Calculated properties

1. Pd<sub>3</sub>SeS<sub>5</sub> in No. 146, +1% biaxial strain in the (0001) plane: r2SCAN+D3(BJ) cell parameter a 6.271 Å, c lattice constant 14.12 Å, mass density 5.784 g cm⁻³, mean nearest-neighbor separation 2.413 Å, minimum first-shell distance around Se 2.497 Å, distance from Se to its farthest first-shell neighbor 2.497 Å
2. MgSn<sub>4</sub>Se<sub>5</sub> in No. 166: r²SCAN cell parameter a 4.184 Å, c lattice constant 51.58 Å, mass density 5.695 g cm⁻³, mean nearest-neighbor separation 2.940 Å
3. cubic ScB<sub>12</sub>, at 4.5 GPa: r²SCAN cell parameter a 7.355 Å, mass density 2.916 g cm⁻³, mean nearest-neighbor separation 1.759 Å, minimum first-shell distance around Sc 2.733 Å, distance from Sc to its farthest first-shell neighbor 2.733 Å, dilatation ΔV/V -1.920 %; vs measured: ScB12 (UB12 type, Fm-3m) at ambient pressure: a = 7.422 Å (X-ray powder diffraction); ScB12 (cubic, Fm-3m) at ambient pressure: density = 2.836 g/cm³ (X-ray density)
4. Zr<sub>6</sub>Ge<sub>2</sub>N in No. 162, +2% biaxial strain in the (11-20) plane: r²SCAN cell parameter a 6.321 Å, c lattice constant 5.551 Å, mass density 6.236 g cm⁻³, mean nearest-neighbor separation 2.419 Å, minimum first-shell distance around N 2.356 Å, distance from N to its farthest first-shell neighbor 2.357 Å
5. TaWCo<sub>3</sub> in No. 9: GGA-PBEsol cell parameter a 5.233 Å, b-axis lattice constant 8.206 Å, c lattice constant 6.418 Å, mass density 14.28 g cm⁻³, mean nearest-neighbor separation 2.371 Å, angle β between the conventional lattice vectors a and c 113.9 °
6. Sc<sub>2</sub>In<sub>2</sub>GaN<sub>5</sub> in No. 160: GGA-PBEsol cell parameter a 3.202 Å, c lattice constant 38.50 Å, mass density 6.691 g cm⁻³, mean nearest-neighbor separation 2.230 Å, minimum first-shell distance around Sc 2.225 Å, distance from Sc to its farthest first-shell neighbor 2.231 Å
7. Ti<sub>3</sub>Si<sub>5</sub>C<sub>8</sub> in No. 156, +1% biaxial strain in the (11-20) plane: HSE cell parameter a 3.181 Å, c lattice constant 21.03 Å, mass density 3.453 g cm⁻³, mean nearest-neighbor separation 1.918 Å, minimum first-shell distance around Si 1.876 Å, distance from Si to its farthest first-shell neighbor 1.936 Å
8. K2NiF4-type Ca<sub>2</sub>SiO<sub>4</sub>: HSE cell parameter a 3.569 Å, c lattice constant 11.65 Å, mass density 3.854 g cm⁻³, mean nearest-neighbor separation 1.943 Å, minimum first-shell distance around Si 1.785 Å, distance from Si to its farthest first-shell neighbor 1.803 Å; vs measured: a = 3.564, c = 11.66 Å (α_HP); Ca2SiO4 (form I, monoclinic, P21/c): density = 3.27 g/cm³
9. NaBaSrO<sub>6</sub>At in No. 216: GGA-PBEsol cell parameter a 8.373 Å, mass density 6.267 g cm⁻³, mean nearest-neighbor separation 2.198 Å
10. Cu<sub>2</sub>ZnSiSe<sub>4</sub> in No. 31, at 2 GPa: r²SCAN cell parameter a 7.669 Å, b-axis lattice constant 6.707 Å, c lattice constant 6.404 Å, mass density 5.409 g cm⁻³, mean nearest-neighbor separation 2.323 Å, minimum first-shell distance around Zn 2.416 Å; vs measured: Cu2ZnSiSe4 (Pmn21): a = 7.83, b = 6.737, c = 6.449 Å (295 K, X-ray powder diffraction, on the paper's own axes); Cu2ZnSiSe4 (orthorhombic, Pmn21) at ambient pressure: density = 5.22 g/cm³ (experimental density)
11. Pb<sub>2</sub>SeTe in No. 8: r2SCAN+rVV10 cell parameter a 12.32 Å, b-axis lattice constant 4.390 Å, c lattice constant 4.684 Å, mass density 8.143 g cm⁻³, mean nearest-neighbor separation 2.908 Å, angle β between the conventional lattice vectors a and c 90.45 °
12. Co<sub>3</sub>Ga<sub>2</sub>In<sub>2</sub> in No. 166: r²SCAN cell parameter a 4.268 Å, c lattice constant 19.65 Å, mass density 8.771 g cm⁻³, mean nearest-neighbor separation 2.440 Å, minimum first-shell distance around In 2.550 Å, distance from In to its farthest first-shell neighbor 3.175 Å
13. NbV<sub>5</sub> in No. 65, -0.5% biaxial strain in the (001) plane: r²SCAN cell parameter a 4.273 Å, b-axis lattice constant 12.92 Å, c lattice constant 3.050 Å, mass density 6.854 g cm⁻³, mean nearest-neighbor separation 2.546 Å, minimum first-shell distance around Nb 2.625 Å
14. NaCdVO<sub>4</sub> in No. 63: PBE+U cell parameter a 5.950 Å, b-axis lattice constant 9.312 Å, c lattice constant 7.132 Å; vs measured: a = 5.788, b = 9.125, c = 6.99 Å (diffraction, on the paper's own axes)
15. rhombohedral Bi<sub>2</sub>Te<sub>3</sub> in No. 166: HSE06+D3 cell parameter a 4.381 Å, c lattice constant 31.10 Å, mass density 7.719 g cm⁻³, mean nearest-neighbor separation 3.086 Å, minimum first-shell distance around Te 3.047 Å, distance from Te to its farthest first-shell neighbor 3.243 Å; vs measured: a = 4.39, c = 30.6 Å (tellurobismuthite), density = 7.862 g/cm³ (tellurobismuthite, Bi2Te2S type, 298 K, X-ray diffraction)
16. V<sub>5</sub>S<sub>4</sub>Se<sub>6</sub> in No. 156, -1.2% uniaxial strain along [1-100]: r2SCAN+D3(BJ) cell parameter a 3.237 Å, c lattice constant 30.25 Å, mass density 5.145 g cm⁻³, mean nearest-neighbor separation 2.388 Å, minimum first-shell distance around Se 2.446 Å, distance from Se to its farthest first-shell neighbor 2.478 Å
17. Sc<sub>3</sub>InO in No. 221, +1.5% uniaxial strain along [111]: r²SCAN cell parameter a 4.456 Å, mass density 4.987 g cm⁻³, mean nearest-neighbor separation 2.409 Å, minimum first-shell distance around O 2.228 Å, distance from O to its farthest first-shell neighbor 2.228 Å, average Poisson strain -0.329 %
18. Rb3PoF in Pm-3m: r²SCAN cell parameter a 5.590 Å, mass density 4.604 g cm⁻³, mean nearest-neighbor separation 3.027 Å
19. Mn4GaC2As in P-6m2, at 3 GPa: r²SCAN cell parameter a 2.966 Å, c lattice constant 11.76 Å, mass density 7.198 g cm⁻³, mean nearest-neighbor separation 2.136 Å, minimum first-shell distance around C 1.983 Å, distance from C to its farthest first-shell neighbor 2.013 Å
20. C<sub>40</sub>H<sub>60</sub>N<sub>2</sub>O<sub>6</sub> in No. 2: rVV10 (remark: doubtful) cell parameter a 4.962 Å; vs measured: a = 5.097, b = 10.746, c = 16.604 Å (single crystal, 120 K, single-crystal X-ray diffraction, on the paper's own axes)
21. MgLa2 in I4/mmm, at 3 GPa: r²SCAN cell parameter a 3.921 Å, c lattice constant 11.85 Å, mass density 5.509 g cm⁻³, mean nearest-neighbor separation 3.340 Å, minimum first-shell distance around Mg 3.340 Å, distance from Mg to its farthest first-shell neighbor 3.340 Å
22. Zr<sub>3</sub>W<sub>3</sub>C<sub>5</sub> in No. 8, +1% biaxial strain in the (001) plane: r²SCAN cell parameter a 5.580 Å, b-axis lattice constant 9.649 Å, c lattice constant 5.528 Å, mass density 10.50 g cm⁻³, mean nearest-neighbor separation 2.125 Å, minimum first-shell distance around C 2.046 Å
23. CTe<sub>2</sub> in No. 136, at 1.5 GPa: HSE06+D3 cell parameter a 6.613 Å, c lattice constant 4.436 Å, mass density 4.575 g cm⁻³, mean nearest-neighbor separation 1.894 Å, minimum first-shell distance around Te 1.894 Å, distance from Te to its farthest first-shell neighbor 1.894 Å
24. IrAsTe in No. 29, -2.25% uniaxial strain along [010]: HSE cell parameter a 6.190 Å, b-axis lattice constant 6.035 Å, c lattice constant 6.192 Å, mass density 11.34 g cm⁻³, mean nearest-neighbor separation 2.505 Å, minimum first-shell distance around Te 2.586 Å; vs measured: unstrained IrAsTe (pyrite type, Pa-3): density = 11.19 g/cm³ (298 K, X-ray density)
25. Mn<sub>2</sub>Fe<sub>3</sub>Ga<sub>4</sub> in No. 164, at 12 GPa: r²SCAN cell parameter a 4.082 Å, c lattice constant 7.595 Å, mass density 8.431 g cm⁻³, mean nearest-neighbor separation 2.464 Å, Ga-site bond length averaged over the 14 nearest neighbours 2.676 Å
26. Nb5Cr in Cmmm: r²SCAN cell parameter a 4.708 Å, b-axis lattice constant 13.33 Å, c lattice constant 3.237 Å, mass density 8.445 g cm⁻³, mean nearest-neighbor separation 2.683 Å
27. Au<sub>2</sub>SbSe in No. 166: r²SCAN cell parameter a 3.918 Å, c lattice constant 19.62 Å, mass density 11.36 g cm⁻³, mean nearest-neighbor separation 2.783 Å
28. TiNi2Al in Fm-3m: r²SCAN cell parameter a 5.847 Å, mass density 6.388 g cm⁻³, mean nearest-neighbor separation 2.532 Å, minimum first-shell distance around Al 2.532 Å, distance from Al to its farthest first-shell neighbor 2.532 Å; vs measured: a = 5.872 Å (Cu2MnAl type), density = 6.38 g/cm³ (DO3)
29. Ag<sub>4</sub>Cd<sub>2</sub>SnGeS<sub>8</sub> in No. 6: r²SCAN cell parameter a 6.714 Å, b-axis lattice constant 7.921 Å, c lattice constant 7.149 Å, mass density 4.822 g cm⁻³, mean nearest-neighbor separation 2.399 Å, angle β between the conventional lattice vectors a and c 90.29 °
30. C6H5ClN2 in P-1: r2SCAN+D3(BJ) cell parameter a 6.341 Å, b-axis lattice constant 7.323 Å, c lattice constant 8.124 Å, mass density 1.475 g cm⁻³, mean nearest-neighbor separation 1.171 Å; vs measured: a = 6.617, b = 7.655, c = 8.35 Å (single crystal, 123 K, single-crystal X-ray diffraction, on the paper's own axes)
31. CsAgBr<sub>2</sub>I in No. 139: r²SCAN cell parameter a 7.780 Å, c lattice constant 11.45 Å, mass density 5.055 g cm⁻³, mean nearest-neighbor separation 2.946 Å
32. Ba<sub>2</sub>Mg<sub>4</sub>CoPt in No. 38, Amm2 order with 67% unlike pairs: r²SCAN cell parameter a 8.388 Å, b-axis lattice constant 4.400 Å, c lattice constant 11.84 Å, mass density 4.757 g cm⁻³, mean nearest-neighbor separation 2.893 Å